Calculations on As2Ga2AlSb5 (R3m) with HSE06 yield a volume of 31.3 Å³/atom.
Calculations on Cd2 Sb2 Yb1 (P-3m1) with r2SCAN yield a volume of 28.4 Å³/atom.
Calculations on La1 N1 O2 Sc2 (P-3m1) with r²SCAN+SOC yield a volume of 12.9 Å³/atom.
With Stillinger-Weber (force field), we obtain for cubic cadmium sulfide (F-43m) a volume of 24.8 Å³/atom. In experiments on it, the volume is 24.81 Å³/atom (diffraction).
Calculations on ZrS2 (P63mc) (+1% uniaxial strain along [11-20]) with r²SCAN+D3(BJ) yield a volume of 23.1 Å³/atom.
With HISS, we obtain for Bi1 La3 O3 (C2/m) a volume of 22.4 Å³/atom.
Calculations on SnGe2Si3N8 (R-3m) with r2SCAN yield a volume of 9.6 Å³/atom.
Calculations on chalcopyrite AgTlSe2 with HISS yield a volume of 28.8 Å³/atom. Experiment gives AgTlSe2 (P-31m) a volume of 28.01 Å³/atom (diffraction).
With vdW-DF-C09, we obtain for Hf2 S3 Se3 Sn1 (P3m1) (+1.5% biaxial strain in the (0001) plane) a volume of 23.4 Å³/atom.
Calculations on Ni6 Si4 Ta1 (P-6m2) with HSE12s yield a volume of 11.5 Å³/atom.
Calculations on Au1 Rb1 Se1 Te2 (C2/c) with MACE-MPA-0 (machine-learned potential) yield a volume of 37.2 Å³/atom.
With r2SCAN, we obtain for Cs3 I5 In2 (C2/m) a volume of 51.7 Å³/atom.
With SOGGA, we obtain for Pb1 S1 Se1 Sn1 (P2/m) (+1.6% biaxial strain in the (010) plane) a volume of 26.1 Å³/atom.
With PET-OMat-S (machine-learned potential), we obtain for Ag3 Ta1 Te4 (P-43m) a volume of 34.3 Å³/atom.
Calculations on HfCuGa5 (P4/mmm) with r²SCAN+rVV10 yield a volume of 16.4 Å³/atom.
Calculations on Sr2Pt3Zn (R-3m) with TM yield a volume of 19.5 Å³/atom.
With optB88-vdW, we obtain for Ag4 Se1 Te1 (P4mm) a volume of 26.1 Å³/atom.
Calculations on AlN (Fm-3m) (-1.2% biaxial strain in the (001) plane) with PET-OMat-S (machine-learned potential) yield a volume of 8.3 Å³/atom. In experiments on unstrained AlN (P63mc), the volume is 10.43 Å³/atom (diffraction).
Calculations on rhombohedral barium titanate (+0.8% biaxial strain in the (0001) plane) with PET-OMAD-S (machine-learned potential) yield a volume of 13.0 Å³/atom. When unstrained BaTiO3 (R3m) is measured, the volume is 12.84 Å³/atom (diffraction).
With BLYP, we obtain for Cu1 La1 Ni1 Si2 (I-4m2) a volume of 17.8 Å³/atom.
Calculations on silica (I-42d) (+2% uniaxial strain along [110]) with SCAN+rVV10 yield a volume of 14.9 Å³/atom. In the lab, unstrained SiO2 (P3121) shows a volume of 12.58 Å³/atom (diffraction).
With SevenNet-l3i5 (machine-learned potential), we obtain for Sc3HfAl2C2 (P3m1) a volume of 17.4 Å³/atom.
With PET-MAD-S 1.6 (machine-learned potential), we obtain for Rb2Cu2HfS4 (C222) (+1.5% uniaxial strain along [001]) a volume of 24.4 Å³/atom.
With rMS-RPBEl, we obtain for As1 Ga2 N1 (P3m1) (-1% biaxial strain in the (0001) plane) a volume of 16.9 Å³/atom.
With PBEsol, we obtain for Cu1 Hf1 Sc1 (P4/mmm) a volume of 18.3 Å³/atom.
With PBEsol, we obtain for Nb1 Si6 V1 W1 (Fmm2) a volume of 13.5 Å³/atom.
Calculations on Bi2 Ca1 O4 (C2/m) with LDA yield a volume of 15.7 Å³/atom.
Calculations on Ga1 In3 S1 Se2 Te1 (Cm) with HSE06+D3(BJ) yield a volume of 27.8 Å³/atom.
With r²SCAN+SOC, we obtain for MgPtPdSn (F-43m) a volume of 16.7 Å³/atom.
With PBEsol, we obtain for Ti2FeIr2PdAl2 (P-4m2) (-1% biaxial strain in the (001) plane) a volume of 13.7 Å³/atom.
Calculations on S2 Sc3 Se1 (Immm) with AM05 yield a volume of 18.0 Å³/atom.
Calculations on Ti2ZnN (P63/mmc) with HISS yield a volume of 12.8 Å³/atom.